DFT results

orthorhombic NaO3 (sodium ozonide) (space group Imm2, orthorhombic) | r2SCAN+U, with HSE06's ε∞ | highest vibration at Γ, with the longitudinal shift 1101 cm⁻¹
tetragonal Ta4CoAs (space group I422, tetragonal) | r2SCAN+rVV10 | density 15.00 g/cm³ | energy above competing phases -52 meV/atom | cohesive energy 7.30 eV/atom | states at Fermi level 0.31 per eV per atom
Cd2P2O7 (space group P-1) | r2SCAN+rVV10 | net magnetic moment 0.00 μB per atom
orthorhombic Si2BP (space group Pna21, orthorhombic) | DFT-HSE06 | calculated least direct gap 1.09 eV | density 2.69 g/cm³ | energy above competing phases 53 meV/atom
Sr2PdSi3 (space group P6/mmm) | DFT-r2SCAN | density 4.39 g/cm³ | energy above competing phases -66 meV/atom | cohesive energy 4.32 eV/atom | states at Fermi level 0.33 per eV per atom
Ag2InGaO4 (space group C2/m) | r2SCANh | static dielectric constant 9.4
CdGaSbS (space group R3m) | DD-RSH-CAM with spin-orbit coupling | calculated excess of the least direct gap over the band gap by DD-RSH-CAM 0.00 eV
orthorhombic BaGe2O5 (barium digermanate) (space group Cmce, orthorhombic) | DFT-r2SCAN | bulk modulus 113 GPa
tetragonal Ni34Mn3O40 (space group I4/mmm, tetragonal) | Boltzmann equation in r2SCAN+U (remark: without scattering by spins) | mean lattice thermal conductivity at 300 K by the Boltzmann equation in r2SCAN+U 16.43 W/(m K) | mean lattice thermal conductivity in r2SCAN+U at 300 K in grains of 20 nm 4.36 W/(m K)
triclinic CsSnSe3 (space group P-1, triclinic) | r2SCAN+rVV10 | lattice thermal conductivity along a at 300 K by the Boltzmann equation in r2SCAN 1.15 W/(m K) | lattice thermal conductivity along b at 300 K by the Boltzmann equation in r2SCAN 0.44 W/(m K) | lattice thermal conductivity along c at 300 K by the Boltzmann equation in r2SCAN 0.74 W/(m K) | free path beyond which half of the heat is carried at 300 K by the Boltzmann equation in r2SCAN 14.5 nm | mean lattice thermal conductivity with one isotope of each element at 300 K by the Boltzmann equation in r2SCAN 0.75 W/(m K) | share of the heat-carrying phonons' scattering that is by four-phonon collisions at 300 K by the Boltzmann equation in r2SCAN 14.5 %
monoclinic CuInSeS (space group Cc, monoclinic) | DFT-r2SCAN | formation energy -0.60 eV per atom
VOF (space group Pmn21) | DFT-HSE06 | free path beyond which half of the heat is carried at 300 K by the Boltzmann equation in HSE06 26.6 nm | share of the heat-carrying phonons' scattering that is by four-phonon collisions at 300 K by the Boltzmann equation in HSE06 4.2 % | rise in the lattice thermal conductivity in HSE06 at 300 K with one isotope of each element 0.13 %
luzonite Ga3AlAs4 | at 0 K, r2SCAN | largest clamped Pockels coefficient r 2.25 pm/V | clamped n³r in the best direction 77.6 pm/V | largest clamped n³r over the permittivity along the field 6.16 pm/V
cubic Zr3SnO8 (space group P-43m, cubic) | AMSET (on r2SCAN's bands) | mobility of electrons in the photodiode 6.5 cm²/(V s) | mobility of holes in the photodiode 2.5 cm²/(V s)
Ba10Bi4O3 (space group I4/mmm), (110) surface | DFT-r2SCAN | work function 2.23 eV
rhombohedral AlS (aluminum monosulfide) (space group R3m, rhombohedral), temperature: 476 | r2SCAN+D4 | lattice thermal conductivity in its best direction at 476 K by the Boltzmann equation in r2SCAN 34.45 W/(m K) | mean lattice thermal conductivity with one isotope of each element at 476 K by the Boltzmann equation in r2SCAN 23.69 W/(m K) | share of the heat-carrying phonons' scattering that is by four-phonon collisions at 476 K by the Boltzmann equation in r2SCAN 16.2 % | free path beyond which half of the heat is carried at 476 K by the Boltzmann equation in r2SCAN 64.8 nm | lattice thermal conductivity along a at 476 K by the Boltzmann equation in r2SCAN 34.45 W/(m K) | lattice thermal conductivity along b at 476 K by the Boltzmann equation in r2SCAN 34.45 W/(m K)
monoclinic Ga3AsTeSe2 (space group Cm, monoclinic) | rev-vdW-DF2 | volume 26.1 Å³ per atom
monoclinic Zn(N3)2 (zinc azide) (space group C2, monoclinic) | G0W0 with spin-orbit coupling | calculated band gap 7.08 eV
cubic Y6In2O (space group Fm-3m, cubic) | r2SCAN+rVV10, for the best-conducting or the mean polarisation (remark: above a zero of ε1 at 0.36 eV that is too damped to count) | energy of the lowest plasmon for the best-conducting or the mean polarisation 13.15 eV
tetragonal W3Ge4(110) surface (space group I4/mmm, tetragonal) | DFT-r2SCAN | work function 4.39 eV
rhombohedral Zr2AsTe (space group R3m, rhombohedral) | DFT-r2SCAN | spin polarisation of the current, negative for the minority spin 0.00 % | lowest plasma frequency of any direction 4.19 eV | highest plasma frequency of any direction 4.76 eV | resistivity times mean free path 14.2 10⁻¹⁶ Ω m² | resistivity times mean free path, along the best axis 11.9 10⁻¹⁶ Ω m² | resistivity times mean free path, along the worst axis 15.7 10⁻¹⁶ Ω m²
orthorhombic ZnGa2 (space group Fddd, orthorhombic) | Meep, on r2SCAN+rVV10 | wire-grid extinction ratio at 365 nm 31.8 dB | wire-grid transmittance at 365 nm 86 %
β-NiB4O7 | r2SCAN+U | volume 7.5 Å³ per atom
chalcopyrite CuGaTe2 (space group I-42d), temperature: 300 | DFT-r2SCAN | lattice thermal conductivity in its best direction at 300 K by the Boltzmann equation in r2SCAN 11.89 W/(m K) | mean lattice thermal conductivity with one isotope of each element at 300 K by the Boltzmann equation in r2SCAN 12.13 W/(m K) | share of the heat-carrying phonons' scattering that is by four-phonon collisions at 300 K by the Boltzmann equation in r2SCAN 14.9 % | free path beyond which half of the heat is carried at 300 K by the Boltzmann equation in r2SCAN 173.4 nm | lattice thermal conductivity along a at 300 K by the Boltzmann equation in r2SCAN 11.89 W/(m K) | lattice thermal conductivity along b at 300 K by the Boltzmann equation in r2SCAN 11.89 W/(m K) [experimental value: thermal conductivity 7.4 W/(m K) (300 K)]
CaAg2 (space group Imma) | anisotropic Eliashberg theory in r2SCAN | superconducting temperature by anisotropic Eliashberg theory in r2SCAN, with any correction for spin-orbit coupling 0.0 K
tetragonal LiZnPS4 (lithium zinc thiophosphate) (space group I-4, tetragonal) | DFT-r2SCAN | bulk modulus 34 GPa
orthorhombic Hf3RhO (space group Cmcm, orthorhombic) | r2SCAN, quasi-harmonic to first order | mean linear thermal expansion at 300 K by r2SCAN 9.2 10⁻⁶/K | mean linear thermal expansion from 300 to 1000 K by r2SCAN 9.8 10⁻⁶/K | mean Grüneisen parameter at 300 K by r2SCAN 2.05 | thermal pressure coefficient at 300 K by r2SCAN 4.93 MPa/K | thermal expansion along a at 300 K by r2SCAN 16.2 10⁻⁶/K | thermal expansion along b at 300 K by r2SCAN 10.5 10⁻⁶/K
monoclinic Sr7W4O19 (space group C2/m, monoclinic) | DFT-HSE06 | calculated least direct gap 4.31 eV | density 6.90 g/cm³ | energy above competing phases 6 meV/atom
orthorhombic Ga3AlN4 (space group Pmn21, orthorhombic), temperature: 300 | Boltzmann equation in r2SCAN | mean lattice thermal conductivity in r2SCAN at 300 K 131.5 W/(m K) | lattice thermal conductivity in its worst direction at 300 K by the Boltzmann equation in r2SCAN 129.15 W/(m K) | ratio of the best direction's lattice thermal conductivity to the worst's at 300 K by the Boltzmann equation in r2SCAN 1.05 | mean width of the phonons, as a share of their frequency, at 300 K by the Boltzmann equation in r2SCAN 0.34 % | share of the lattice thermal conductivity that is tunnelling between modes at 300 K by the Boltzmann equation in r2SCAN 0.15 %
tetragonal Cu8Si (space group I4/mmm, tetragonal) | optB86b-vdW | calculated band gap 0.00 eV
orthorhombic BaBi2Nb2O9 (barium bismuth niobate) (space group Cmc21, orthorhombic) | DFT-HSE06 (remark: with a line 98% as strong at 231 cm⁻¹) | strongest infrared line in HSE06 278 cm⁻¹
Rh4Zn3Sb (space group I4/mmm) | DFT-r2SCAN | spin polarisation of the current, negative for the minority spin 0.00 % | lowest plasma frequency of any direction 4.60 eV | highest plasma frequency of any direction 4.60 eV | resistivity times mean free path 21.3 10⁻¹⁶ Ω m² | resistivity times mean free path, along the best axis 21.0 10⁻¹⁶ Ω m² | resistivity times mean free path, along the worst axis 22.0 10⁻¹⁶ Ω m²